Calculated properties

At the r²SCAN level, Ca2NI in P63/mmc shows an a-axis lattice constant of 3.804 Å and a c-axis length of 14.52 Å. At the PBEsol level, half-Heusler LiMgBi shows an a-axis lattice constant of 6.747 Å, a volumetric mass density of 5.194 g/cc, an average distance from each atom to its closest neighbor of 2.922 Å and a mean Bi–neighbor distance (8 nearest neighbors) of 2.922 Å. In the lab, LiMgBi (F-43m) shows a = 6.74 Å (experimental value quoted from Pearson's Handbook). According to r²SCAN, a Ga-for-Si substitution in ThSi2-type yttrium disilicide in I41/amd, #141 (1 in 36) has an a-axis lattice constant of 3.993 Å, a c-axis length of 14.47 Å, a mean dopant-site bond length (CN = 3) of 2.388 Å and a per-atom volume change ΔV/V_0 of 0.196 %. At the r²SCAN level, In substituting for Ga in Ti2Ru3Ga in P-3m1 (1 in 6) shows an a-axis lattice constant of 4.323 Å, a c-axis length of 10.55 Å, a mean dopant-site bond length (CN = 14) of 2.853 Å and a per-atom volume change ΔV/V_0 of 1.193 %. According to r²SCAN, BaSrPtSi in R3m has an a-axis lattice constant of 4.326 Å, a c-axis length of 25.95 Å, a volumetric mass density of 5.306 g/cc, an average distance from each atom to its closest neighbor of 2.880 Å and a closest atom–atom distance of 2.498 Å. According to HSE06, a S-for-O substitution (4-fold site) in SrAuO2 in C2/m, #12 (1 in 12) has an a-axis lattice constant of 7.151 Å, a unit-cell edge length b of 10.06 Å, a c-axis length of 3.653 Å, a mean dopant-site bond length (CN = 2) of 2.272 Å and a per-atom volume change ΔV/V_0 of 3.636 %. At the r²SCAN+D3(BJ) level, InTeI in C2/m shows an a-axis lattice constant of 15.81 Å, a unit-cell edge length b of 4.401 Å and a c-axis length of 7.536 Å. At the HSE06 level, ordered Hf0.5Zr0.5O2 in I41/amd, #141 shows an a-axis lattice constant of 5.049 Å, a c-axis length of 10.10 Å, a volumetric mass density of 8.612 g/cc, an average distance from each atom to its closest neighbor of 2.182 Å and a closest atom–atom distance of 2.179 Å. According to PBEsol, Nb substituting for Zr in ZrInSeS in R3m (1 in 7) has an a-axis lattice constant of 3.561 Å, a c-axis length of 24.35 Å, a mean dopant-site bond length (CN = 6) of 2.579 Å and a per-atom volume change ΔV/V_0 of -1.392 %. According to PBEsol, NaNpCO5 in Pmn21, #31 has an a-axis lattice constant of 4.865 Å, a unit-cell edge length b of 4.333 Å, a c-axis length of 10.90 Å, a volumetric mass density of 5.087 g/cc, an average distance from each atom to its closest neighbor of 1.624 Å and a closest atom–atom distance of 1.276 Å. Experiment gives NaNpCO5 (Pmn21) a = 4.856, b = 4.368, c = 10.68 Å (diffraction, on the paper's own axes). At the HSE06 level, a Ru-for-Sn substitution in Ruddlesden-Popper barium orthostannate (1 in 5) shows an a-axis lattice constant of 4.139 Å, a c-axis length of 13.20 Å, a mean dopant-site bond length (CN = 6) of 2.015 Å and a per-atom volume change ΔV/V_0 of -1.086 %. According to r²SCAN, RbAuC2 in P4/mmm, #123 has an a-axis lattice constant of 4.491 Å and a c-axis length of 5.192 Å. According to r²SCAN, a Sn-for-In substitution in Y4InS2 in P21/m, #11 (1 in 4) has an a-axis lattice constant of 3.958 Å, a unit-cell edge length b of 13.50 Å, a c-axis length of 6.871 Å, a mean dopant-site bond length (CN = 6) of 3.131 Å and a per-atom volume change ΔV/V_0 of -0.195 %. According to r²SCAN, a Hg-for-Al substitution in AuAlS2 in C2/c, #15 (8.33% Hg) has an a-axis lattice constant of 14.55 Å, a unit-cell edge length b of 3.603 Å, a c-axis length of 6.193 Å, a mean dopant-site bond length (CN = 6) of 2.635 Å and a per-atom volume change ΔV/V_0 of 1.948 %. According to r²SCAN, Pt4Pd3 in Immm, #71 has an a-axis lattice constant of 2.760 Å, a unit-cell edge length b of 3.939 Å, a c-axis length of 19.45 Å, a volumetric mass density of 17.27 g/cc, an average distance from each atom to its closest neighbor of 2.760 Å and a closest atom–atom distance of 2.760 Å. According to r²SCAN+D3(BJ), a Se-for-Nb substitution in 2H-niobium disulfide (1 in 8) has an a-axis lattice constant of 3.367 Å, a c-axis length of 11.94 Å, a mean dopant-site bond length (CN = 6) of 2.534 Å and a per-atom volume change ΔV/V_0 of 2.241 %. At the r²SCAN level, V2WCr3 in Cmmm, #65 shows an a-axis lattice constant of 4.166 Å, a unit-cell edge length b of 12.42 Å, a c-axis length of 2.943 Å, a volumetric mass density of 9.632 g/cc, an average distance from each atom to its closest neighbor of 2.515 Å and a closest atom–atom distance of 2.497 Å. According to r²SCAN, Pb substituting for Au in Ag3AuSe2 in I4132 (1 in 4) has an a-axis lattice constant of 10.21 Å, a mean dopant-site bond length (CN = 2) of 3.046 Å and a per-atom volume change ΔV/V_0 of 3.603 %. According to r²SCAN, a Si-for-P substitution (site 2 of 3) in In6P3AsSb2 in Pm, #6 (1 in 6) has an a-axis lattice constant of 7.627 Å, a unit-cell edge length b of 4.284 Å, a c-axis length of 10.74 Å, a mean dopant-site bond length (CN = 4) of 2.583 Å and a per-atom volume change ΔV/V_0 of 0.336 %. According to r²SCAN, ordered Mg0.4Cd0.6Te in I-4m2, #119 has an a-axis lattice constant of 4.621 Å, a c-axis length of 32.43 Å, a volumetric mass density of 4.910 g/cc, an average distance from each atom to its closest neighbor of 2.813 Å and a closest atom–atom distance of 2.796 Å. According to r²SCAN, LaPdNi3B in P6/mmm, #191 has an a-axis lattice constant of 5.165 Å and a c-axis length of 7.153 Å. At the HSE06 level, BeZn2Se3 in P3m1, #156 shows an a-axis lattice constant of 6.758 Å, a unit-cell edge length b of 3.902 Å, a c-axis length of 9.605 Å, a volumetric mass density of 4.939 g/cc, an average distance from each atom to its closest neighbor of 2.345 Å and a mean Se–neighbor distance (4 nearest neighbors) of 2.395 Å. At the r²SCAN level, Cd3HgS2Se2 in R3m shows an a-axis lattice constant of 4.256 Å and a c-axis length of 41.67 Å. At the r²SCAN level, vanadium aluminum carbide MAX phase in P63/mmc, #194 shows an a-axis lattice constant of 2.885 Å and a c-axis length of 13.12 Å. Measurements on it find a = 2.916, c = 13.13 Å. According to r²SCAN, Ga2AlP2As in P1, #1 has an a-axis lattice constant of 3.911 Å, a unit-cell edge length b of 6.768 Å and a c-axis length of 10.34 Å. According to PBEsol, Bi5Sb7 in Cm, #8 has an a-axis lattice constant of 7.617 Å, a unit-cell edge length b of 13.24 Å and a c-axis length of 8.019 Å. At the r²SCAN level, V substituting for Ru in RuB2 in Pmmn (1 in 8) shows an a-axis lattice constant of 2.878 Å, a unit-cell edge length b of 4.597 Å, a c-axis length of 4.029 Å, a mean dopant-site bond length (CN = 8) of 2.174 Å and a per-atom volume change ΔV/V_0 of -0.861 %. According to PBEsol, CoSn4 in I41/acd, #142 has an a-axis lattice constant of 6.138 Å, a c-axis length of 23.01 Å, a volumetric mass density of 8.180 g/cc, an average distance from each atom to its closest neighbor of 2.660 Å and a closest atom–atom distance of 2.660 Å. At the r²SCAN level, Ag2CdSnTe4 in I-42m shows an a-axis lattice constant of 6.493 Å and a c-axis length of 12.91 Å. According to r²SCAN, La3Ni4Si2 in C2/m, #12 has an a-axis lattice constant of 11.32 Å, a unit-cell edge length b of 4.049 Å, a c-axis length of 8.338 Å, a volumetric mass density of 6.645 g/cc, an average distance from each atom to its closest neighbor of 2.528 Å and a cell angle beta (conventional cell) of 112.2 degrees. According to PBEsol, a W-for-In substitution (6-fold site) in In3S4 in I41/amd, #141 (1 in 12) has an a-axis lattice constant of 7.698 Å, a c-axis length of 10.95 Å, a mean dopant-site bond length (CN = 6) of 2.399 Å and a per-atom volume change ΔV/V_0 of -2.108 %. According to r²SCAN, K substituting for Ca in K2NiF4-type Ca2SiO4 in I4/mmm (1 in 10) has an a-axis lattice constant of 3.579 Å, a c-axis length of 11.79 Å, a mean dopant-site bond length (CN = 9) of 2.586 Å and a per-atom volume change ΔV/V_0 of 1.476 %.